First-principles data

h-BN [P63/mmc], +0.75% uniaxial strain along [1-100] / rVV10 / cell parameter a 2.532 angstrom / lattice parameter c 6.659 angstrom / theoretical density 2.239 g/cm3 / mean nearest-neighbor separation 1.457 angstrom / min. B–1NN distance 1.457 angstrom / maximum first-shell bond length around boron 1.463 angstrom [measured: unstrained BN (hexagonal (layered), P63/mmc): a = 2.504, c = 6.661 Å; unstrained BN (hexagonal, P63/mmc): density 2.27 g/cm³ (theoretical density)]
Cu2S4SnZn [I-42m, No. 121] / r²SCAN / theoretical density 4.606 g/cm3 / mean nearest-neighbor separation 2.320 angstrom / cell parameter a 5.403 angstrom / lattice parameter c 10.85 angstrom / d_min(Sn–any atom) 2.438 angstrom [measured: density 4.567 g/cm³ (kesterite, powder, X-ray density, X-ray diffraction), a = 5.427, c = 10.848 Å (kesterite, powder, X-ray diffraction)]
Se [R-3m, No. 166], P = 1 GPa / PBE+D3(BJ) / volume 21 Å³ per atom [measured: Se (P21/c) at ambient pressure: volume 28.47 Å³/atom (173 K, diffraction)]
InSbSeTe2, nanosheet / TPSS / E_vac − E_CBM 4.9 eV
O6TiZr2 [C222, No. 21] / GGA-PBEsol / formation enthalpy -3.1 eV per atom
AlCu2O4Sc [P-3m1, No. 164] / r2SCAN+rVV10 / computed energy gap 2.2 eV
corundum-type In2O3 [R-3c, No. 167], -1% biaxial strain parallel to (11-20) / HSE06@PBE / computed lowest direct bandgap 2.696 eV [measured: unstrained In2O3 (cubic, Ia-3): band gap 2.8 eV]
MgMn2O4 [Fd-3m, No. 227] / DFT-LDA / magnetic moment per atom 0.6 Bohr magnetons per atom [measured: MgMn2O4 (phase not stated): saturation moment per atom 0.029 μB (4.2 K, approximate)]
AgCu7O4 [P2/m] / PBEsol+D3(BJ) / computed lowest direct bandgap 0.549 eV
ordered Sn0.125Si0.375Ge0.5 [Pmm2, No. 25], -4.5% biaxial strain parallel to (001) / PET-OMat-S (machine-learned potential) / energy relative to the unstrained structure 36.98 meV/atom / avg. in-plane stress (+ = tension) -5.852 GPa
ordered Mg0.5Cd0.5SnO3 [Cm, No. 8] / GGA-PBE (remark: doubtful) / directionally averaged hole effective mass (harmonic mean) 4.779 m0
ScBiAl2O6 [R3], +1.6% uniaxial strain along [0001] / GGA-PBEsol / computed lowest direct bandgap 3.063 eV